Benchmark for CuBiOTe (P4/nmm)

Lattice constant c. In the lab it is 9.518 Å (tetragonal layered, XRD refinement), 9.516 Å (polycrystal, X-ray diffraction) and 9.527 Å (293 K, neutron powder diffraction). Calculations give 9.641 Å with DFT-r2SCAN, 9.518 Å with DFT-PBEsol, 9.44 Å with DFT (LDA) and 9.729 Å with DFT-PBE.

Lattice constant a. Measurements give 4.035 Å (polycrystal, X-ray diffraction) and 4.041 Å. Calculations give 4.03 Å with DFT-r2SCAN, 3.969 Å with DFT (LDA), 4 Å with DFT-PBEsol and 4.061 Å with DFT-PBE.

Band gap. Measurements give 0.4 eV (optical measurement). Calculations give 0.09 eV with r2SCAN+rVV10, 0.00 eV with PBEsol+D3, 0.00 eV with PBE+rVV10L, 0.06 eV with DFT-r2SCAN, 0.00 eV with DFT-PBE, 0.47 eV with DFT-HSE06, 0.00 eV with DFT-PBEsol, 0.00 eV with DFT (LDA), 0.31 eV with mTASK, 0.00 eV with PBE+D3, 0.00 eV with v2-sregTM, 0.00 eV with r2SCAN+SOC, 0.10 eV with r2SCAN+D4 and 0.00 eV with vdW-DF-cx.